First-principles data

PBEsol run on Zn7Se4S2Te in Cm, monoclinic, [001], [010] shear strain component = +5.4% (remark: without LO-TO splitting) finished: maximum zone-center phonon frequency (no LO-TO splitting) = 320 cm⁻¹
PET-MAD-S 1.6+D3(BJ) (machine-learned potential) run on Cd2ZnO3 in Cc, monoclinic (remark: without LO-TO splitting) finished: maximum zone-center phonon frequency (no LO-TO splitting) = 534 cm⁻¹
r2SCAN run on Rb2TeO2F4 in I4/m, tetragonal, -0.8% strain applied along the [001] axis (remark: without LO-TO splitting) finished: maximum zone-center phonon frequency (no LO-TO splitting) = 833 cm⁻¹
r2SCAN run on SiN2 in Pa-3 (remark: without LO-TO splitting) finished: maximum zone-center phonon frequency (no LO-TO splitting) = 1019 cm⁻¹
PBEsol run on cubic barium fluoride, biaxial ε∥ = -3%, (001) plane (remark: without LO-TO splitting) finished: maximum zone-center phonon frequency (no LO-TO splitting) = 265 cm⁻¹ [measured: unstrained BaF2 (fluorite, Fm-3m): highest zone-centre phonon = 240.9 cm⁻¹ (single crystal, 300 K, Raman spectroscopy)]
HSE06 run on TiSiP2 in Pm, monoclinic (remark: without LO-TO splitting) finished: maximum zone-center phonon frequency (no LO-TO splitting) = 527 cm⁻¹
HSE06 run on CaSn4 in I4/mmm, tetragonal (remark: without LO-TO splitting) finished: maximum zone-center phonon frequency (no LO-TO splitting) = 130 cm⁻¹
PBEsol run on B3 magnesium sulphide (remark: without LO-TO splitting) finished: maximum zone-center phonon frequency (no LO-TO splitting) = 332 cm⁻¹ [measured: MgS (Fm-3m): highest zone-centre phonon = 240 cm⁻¹ (infrared spectroscopy)]